rock-salt CdS (Fm-3m) was studied in r2SCAN, where its magnetic moment per atom equals 0.00 μ_B/atom.
NiO (P6₃/mmc) was studied in r2SCAN, where its density equals 6.85 g cm⁻³, its E_hull (compound itself excluded from the hull) equals 24 meV atom⁻¹ and its atomisation energy per atom equals 4.89 eV atom⁻¹. In the lab, NiO (Fm-3m) shows a density of 6.8 g/cm³ (crystallised). In the lab, NiO (cubic, Fm-3m) shows a cohesive energy of 4.7237 eV per atom (0 K).
FeTe (P6₃/mmc) (double counting: following, bands: pbesol, kelvin: 600) was studied in PBEsol+DMFT at 600 K, where its proportion of states on the magnetic ions at the poorer edge of the DMFT band gap, defined as 0 if the gap is absent or set by a broad band equals 0.00 %.
Within r²SCAN+U+rVV10, I₆InNiTl (P312) is found to have a theoretical VBM–CBM gap of 1.57 eV.
ilmenite-type GeO₃Zn was studied in r2SCAN, where its formation energy per atom equals -1.75 eV atom⁻¹.
Within r²SCAN+U, MoNiO₄ (I4₁md) is found to have a site magnetic moment (max.) of 1.68 μ_B, a magnetic polarization J of 0.36 T and an energy change from FM to the most stable non-FM ordering of 1.3 meV per magnetic atom. Experiment gives MoNiO4 (C2/m) an ordered moment of 1.62 μB (for Ni, 1.5 K, neutron powder diffraction).
YRuVO6 (Pna21) was studied in r2SCAN, where its density equals 5.56 g cm⁻³, its E_hull (compound itself excluded from the hull) equals 122 meV atom⁻¹ and its atomisation energy per atom equals 6.04 eV atom⁻¹.
Fe9V3O16 (P1) was studied in r²SCAN+U (remark: the magnetic order is undecided), where its magnetic moment per atom equals 0.75 μ_B/atom.
La2GeTe4 (Cc) was studied in r²SCAN+rVV10, where its density equals 6.37 g cm⁻³, its E_hull (compound itself excluded from the hull) equals 51 meV atom⁻¹ and its atomisation energy per atom equals 4.57 eV atom⁻¹.
CuMgO₂ (Pmma) was studied in r²SCAN+U, where its site magnetic moment (max.) equals 0.63 μ_B, its magnetic polarization J equals 0.00 T and its energy change from FM to the most stable non-FM ordering equals -94 meV per magnetic atom.
Within r2SCAN, NaBa3Co4N4 (Pma2) is found to have a site magnetic moment (max.) of 1.66 μ_B and a magnetic polarization J of 0.00 T.
NiPt₅Sr₃ (Imma) (no spin) was studied in r2SCAN, where its formation energy per atom equals -0.74 eV atom⁻¹.